Calculated properties

CaAuIn2 (space group Cmcm) by MACE-MPA-0 (machine-learned potential) -> volume 24 Å³/atom; vs observed: volume = 23.29 Å³/atom (diffraction)
GdPdBi (space group F-43m) by DFT-r2SCAN -> volume 25 Å³/atom
MgCeCu$_2$ (space group P6$_3$/mmc) by MACE-MPA-0 (machine-learned potential) -> volume 20 Å³/atom
BiSbO$_3$ (space group P2$_1$) by SevenNet-0 (machine-learned potential) -> volume 17 Å³/atom
ordered Ga$_{0.25}$Al$_{0.75}$Sb (space group Cm) by PET-OMAD-S (machine-learned potential) -> volume 29 Å³/atom
Fe4CoAl (space group P4/mmm) by DFT-PBEsol -> volume 11 Å³/atom
Pb$_4$Ti$_2$ZrSnO$_{12}$ (space group Fmm2) by DFT-r2SCAN -> volume 13 Å³/atom
LuNiGa2 (space group Cmcm) by DFT-r2SCAN -> volume 16 Å³/atom
IrNi$_6$Ag$_5$ (space group Immm) by PET-OMat-S (machine-learned potential) -> volume 14 Å³/atom
hexagonal WC (space group P-6m2) by DFT-PBEsol -> volume 10 Å³/atom; vs observed: volume = 10.32 Å³/atom (diffraction)
HfTi$_4$C$_2$N$_3$ (space group C2/m) by DFT-PBEsol -> volume 10 Å³/atom
Ag$_2$HgSnS$_2$Te$_2$ (space group Fmm2) by DFT-PBEsol -> volume 28 Å³/atom